Simulation summary

Sr₂CoSi₂O₇ [C2/c] by r2SCAN+U → largest atomic moment 2.50 μB, magnetisation 0.00 T, lead of parallel spins over the best other order -3 meV per magnetic atom [expt.: Sr2CoSi2O7 (P-421m): ordered moment 2.86 μB (single crystal, for Co, 2.3 K, single-crystal neutron diffraction), saturation moment per atom 0.2917 μB (single crystal, in a saturating field, 2 K, high-field magnetization up to 32 T)]
Fe₅Ga₂B₂ [Cmce] by r²SCAN → largest atomic moment 2.54 μB, magnetisation 0.00 T, size of the spin polarisation at Fermi level 0.00 %, lead of parallel spins over the best other order -5 meV per magnetic atom
Cu2Zn3O2(AsO4)2 [P-1] by r2SCAN+U+rVV10 → largest atomic moment 0.70 μB, magnetisation 0.00 T, lead of parallel spins over the best other order -3 meV per magnetic atom
W₂O₅ [Cmmm] by r²SCAN → largest atomic moment 0.19 μB, magnetisation 0.00 T, size of the spin polarisation at Fermi level 0.00 %, lead of parallel spins over the best other order -15 meV per magnetic atom
NiGe(BO₃)₂ [R3̄] by HSE → largest atomic moment 1.75 μB, magnetisation 0.27 T, lead of parallel spins over the best other order 0.0 meV per magnetic atom
Cu₂WO₅ [C2/m] by HSE → largest atomic moment 0.75 μB, magnetisation 0.00 T, lead of parallel spins over the best other order -4 meV per magnetic atom
NH₄FePO₄·H₂O [Pc] by r2SCAN+U+rVV10 → largest atomic moment 3.43 μB, magnetisation 0.00 T, lead of parallel spins over the best other order -12 meV per magnetic atom
Mn₅Co₆Ge [Immm] by r²SCAN → largest atomic moment 3.09 μB, magnetisation 1.78 T, size of the spin polarisation at Fermi level 99 %, lead of parallel spins over the best other order 50 meV per magnetic atom
Ca₃LaCr₂Ti₂O₁₂ [Pm] by r2SCAN+U → largest atomic moment 2.04 μB, magnetisation 0.00 T, lead of parallel spins over the best other order -5 meV per magnetic atom
CaNi₂F₆ [P3̄1m] by r2SCAN+U (remark: the magnetic order is undecided) → largest atomic moment 1.75 μB, magnetisation 0.41 T, lead of parallel spins over the best other order 0.0 meV per magnetic atom
Sr₃Co₂O₆ [C2/m] by HSE (remark: the magnetic order is undecided) → largest atomic moment 2.89 μB, magnetisation 0.00 T [expt.: Sr3Co2O6 (R-3c): saturation moment per atom 0.4091 μB (powder, in a saturating field, SQUID magnetometry)]
Pr2CoC [Immm] by r²SCAN (remark: 4f moments left out) → largest atomic moment 1.07 μB, magnetisation 0.00 T, size of the spin polarisation at Fermi level 0.00 %, lead of parallel spins over the best other order -48 meV per magnetic atom
CaZrMn4Si4 [P4/mmm] by r²SCAN → largest atomic moment 2.38 μB, magnetisation 0.00 T, size of the spin polarisation at Fermi level 0.00 %, lead of parallel spins over the best other order -20 meV per magnetic atom
NdMnSi₂ [Cmcm] by r²SCAN (remark: 4f moments left out) → largest atomic moment 3.24 μB, magnetisation 0.00 T, size of the spin polarisation at Fermi level 0.00 %, lead of parallel spins over the best other order -49 meV per magnetic atom [expt.: ordered moment 2.25 μB (for Mn, neutron diffraction), net moment 1.02 μB/atom (extrapolated to infinite field, at 4.2 K, by magnetic measurements, on a polycrystal)]
Cr2TiSe4 [Cm] by r²SCAN → largest atomic moment 3.48 μB, magnetisation 0.66 T, size of the spin polarisation at Fermi level 100 %, lead of parallel spins over the best other order 24 meV per magnetic atom
FeAlTiO₅ [Cmc2₁] by r²SCAN → largest atomic moment 3.77 μB, magnetisation 0.00 T, lead of parallel spins over the best other order -142 meV per magnetic atom